DFT results

compound  symmetry  case  theory  remark  result  measured
Zn3SSe2  P3m1  -  DFT (PBEsol)  -  CBM effective mass 0.12 m_0  -
GaNbO4  Pmc21  +1.5% shear strain between [100] and [010]  DFT (PBE)  -  calculated electronic band gap 2.1 eV  -
Sn3S2Se4  P-3m1  P-3m1 order with 17% unlike pairs  r2SCAN+D3(BJ)  -  average volume per atom 25 Å3/atom  -
Ga6Al2P7As  P3m1  ε_biax = +0.75% in the (0001) plane  PET-OMat-S (machine-learned potential)  -  average volume per atom 21 Å3/atom  -
PdGe  F-43m  -  PW91  -  D(E) averaged from about 0.2 eV below to about 0.2 eV above EF 0.485 states/eV per atom; average electron speed at the Fermi level 8.774 10⁵ m/s  -
Co2AuNiAs2  P-62m  -  DFT (PBE)  -  density 10.40 g/cm³; average nearest-neighbor distance 2.403 Å; cell parameter a 6.697 Å; c 6.452 Å; Au-site bond length averaged over the 4 nearest neighbours 2.552 Å  -
wurtzite GaAs  P63mc  +3.6% uniaxial strain along [11-20]  GFN1-xTB (tight binding)  without LO-TO splitting  highest optical phonon frequency at Γ 213 1/cm  GaAs (P63mc): highest zone-centre phonon = 267 cm⁻¹ (nanostructure, Raman scattering at room temperature)
GaCCl  P-3m1  -  PET-OMAD-S (machine-learned potential)  doubtful: it includes the strain energy of another functional's geometry  formation energy from the elements -0.1 eV per atom  -
LaYAl2O6  R32  +2.4% biaxial strain in the (0001) plane  DFT (PBEsol)  -  directional harmonic mean hole mass ⟨1/mh*⟩⁻¹ 0.943 m_0; strain energy 16.25 meV atom⁻¹; mean in-plane stress (negative in compression) 10.33 GPa  -
MoReTe4  P-6m2  -  DFT (LDA)  -  magnetic moment 0.0 μ_B/atom  -
MoPt  P-6m2  under biaxial strain of -3% in the (0001) plane, other dimensions fixed  MEAM (force field)  without LO-TO splitting  highest optical phonon frequency at Γ 363 1/cm  -
LiMg14Ti  Amm2  -  DFT (PBEsol)  -  formation energy from the elements 0.1 eV per atom  -